crystal, symmetry, system, experiment, method, remark, result
SnGeO4, P21/c, -, -, DD-r2SCANH with spin-orbit coupling, -, computed band gap 4.2 eV
MgB4, Pnma, neutral B vacancy, -, r2SCAN+rVV10 with the RPA's correction, -, energy of a vacancy of the most electronegative element with the RPA's correction 3.12 eV
Sc3OsC4, Immm, (100) surface, -, r2SCAN+rVV10, -, surface energy 2.6 J/m2
CaY3, P-6m2, -, -, r2SCAN+rVV10, -, elongation of the equilibrium shape 1; flatness of the equilibrium shape 1.11; share of the equilibrium shape on its main form of face 40 %; mean surface energy of the equilibrium shape 0.951 J/m²; formation energy of a 5 nm particle 0.303 eV per atom; sphericity of the equilibrium shape 0.95
GaRuO4, Cmmm, (010) slab, -, r2SCAN, -, work function 7.0 eV
Ba2Ir3O9, I23, neutral O vacancy, -, r2SCAN, -, change of the net moment by a vacancy 0.00 μB
L12 CoPt3, -, -, -, r2SCAN, -, shear modulus 96 GPa; Young's modulus 255 GPa
GaAlP2, R3m, -, -, r2SCAN+rVV10, -, energy of the cheapest swap of two unlike atoms 0.00 eV
NbSi15B8P8, C2, (011) surface, -, r2SCAN, may be polar, surface energy 1.7 J/m2
scheelite-type YAsO4, -, -, -, r2SCAN, -, energy of formation -2.6 eV/atom
orthorhombic LaYO3, Pnma, -, -, "an optimally tuned hybrid (PBE-based, with a spin-orbit correction)", -, "computed excess of the least direct gap over the band gap, by the optimally tuned hybrid 0.02 eV"
Cs3Mn2Br7, I4/mmm, -, -, HSE06, -, computed least direct gap 4.66 eV
ZnAlBS4, I-4, -, -, r2SCAN+rVV10, -, density 2.97 g/cm³; energy above competing phases 23 meV/atom; cohesive energy 4.33 eV/atom
Ti2SiC MAX phase, -, (10-10) slab, -, the study of adsorption in BEEF-vdW (on RPBE's structures), -, spread of the adsorption energy of H over BEEF-vdW's ensemble 0.07 eV
CaCO3, P-1, -, -, r2SCAN, -, depth of the self-trapped hole's level 2.45 eV; hole self-trapping energy 1.09 eV
Ca16GaAl23O52, I-4, -, -, r2SCAN, -, energy of formation -3.2 eV/atom
galena (PbS), Fm-3m, -, "volume 25.91 Å³/atom (150 K, diffraction)", r2SCAN+rVV10, -, volume 26 Å³/atom
Zr5Sn3, P63/mcm, -, -, r2SCAN+rVV10, -, density 7.46 g/cm³; energy above competing phases -29 meV/atom; cohesive energy 5.67 eV/atom; states at Fermi level 0.48 per eV per atom
In2Ga3P3S3, Cm, -, -, HSE06, -, computed least direct gap 1.91 eV; computed band gap with spin-orbit coupling 1.91 eV; density 4.13 g/cm³; energy above competing phases 51 meV/atom
Pr4OsAg, F-43m, -, -, r2SCAN+rVV10, -, density 8.45 g/cm³; energy above competing phases 0 meV/atom; states at Fermi level 0.96 per eV per atom
monoclinic HfO2, P21/c, -, "shear modulus 109.2 GPa (powder, sonic resonance at room temperature), Young's modulus 283.6 GPa (powder, sonic resonance at room temperature)", r2SCAN, -, shear modulus 103 GPa; Young's modulus 265 GPa
Zr2InN, R-3m, -, -, r2SCAN, -, energy of formation -1.2 eV/atom
Er4Pb2C, I4/mmm, -, -, r2SCAN, -, density 10.21 g/cm³; energy above competing phases -23 meV/atom; states at Fermi level 0.07 per eV per atom
OsPt8Ga7Sn8, F-43m, -, -, r2SCAN, -, shear modulus 29 GPa; Young's modulus 82 GPa
AgBi3, Imm2, (031) slab, -, r2SCAN+D4, -, surface energy 0.4 J/m2
AgCdInSe3, I-42d, (105) slab, -, r2SCAN+rVV10, -, surface energy 0.5 J/m2
PaSc2, R-3m, -, -, r2SCAN, -, energy of formation 0.0 eV/atom
Cu2CdSiSe2S2, C2, -, -, r2SCAN+rVV10, -, density 4.98 g/cm³; energy above competing phases 12 meV/atom; cohesive energy 3.79 eV/atom
ximengite (BiPO4), -, -, "density 5.534 g/cm³ (ximengite, X-ray)", r2SCAN, -, density 5.51 g/cm³; energy above competing phases 10 meV/atom; cohesive energy 4.92 eV/atom
MgNiSb2, P-3m1, -, -, r2SCAN, -, energy of formation -0.3 eV/atom
BaMg2O3, Immm, -, -, "HSE06 with spin-orbit coupling where it matters, over all directions", -, mean electron mass 0.55 m_e
Cd2ZnSe3, Imm2, -, -, an optimally tuned hybrid (PBE-based), -, tuned share of exact exchange at short range 34.1 %; spread of the Wannier function that it's tuned on 2.96 Å²